DFT results

Ruddlesden-Popper Sr₃Cr₂O₇ / r²SCAN / volume per atom: 12.1 A^3/atom
hexagonal HoRh₆Sb₄ (P6̄m2, no. 187) / r²SCAN / volume per atom: 18.0 A^3/atom
L12 TiPd₃ (Pm3̄m, no. 221) / r²SCAN / volume per atom: 14.8 A^3/atom [experiment: volume 13.94 Å³/atom (diffraction)]
PrThCo4 (Pmmm) / r²SCAN / volume per atom: 19.0 A^3/atom
chalcopyrite AgGaS₂ (I4̄2d, no. 122) / r²SCAN / volume per atom: 21.5 A^3/atom [experiment: volume 21.15 Å³/atom (diffraction)]
tetragonal SrNi₂As₂ (I4/mmm, no. 139) / r²SCAN / volume per atom: 18.3 A^3/atom
rhombohedral FeIn(BO₃)₂ (R3̄, no. 148) / r²SCAN / volume per atom: 9.7 A^3/atom
cubic Ru₂₇Si₂₆ (Pm3̄m, no. 221), spin-paired calculation / r²SCAN / volume per atom: 12.5 A^3/atom
Heusler Ni₂HfSn / r²SCAN / volume per atom: 15.1 A^3/atom [experiment: volume 15.19 Å³/atom (diffraction)]
monoclinic Cs₂TeO₂F₄ (C2/m, no. 12) / r2SCAN+rVV10 / volume per atom: 18.6 A^3/atom
orthorhombic CaLaGa₂ (Amm2, no. 38) / r²SCAN / volume per atom: 27.3 A^3/atom
orthorhombic Ta₂O₅ (Pmmn, no. 59) / r²SCAN / volume per atom: 13.8 A^3/atom [experiment: Ta2O5 (Pmmm): volume 12.73 Å³/atom (diffraction)]
tetragonal Pd₃Te (I4̄, no. 82) / r²SCAN / volume per atom: 17.4 A^3/atom
double perovskite Sr₂ZnTeO₆ (I4/m, no. 87) / r²SCAN / volume per atom: 12.6 A^3/atom
tetragonal Th₂Zr₃Si₄ (P4₁2₁2, no. 92) / r²SCAN / volume per atom: 21.1 A^3/atom
monoclinic Zr₄Co₂Cd₂In₃ (P2/m, no. 10) / r²SCAN / volume per atom: 20.2 A^3/atom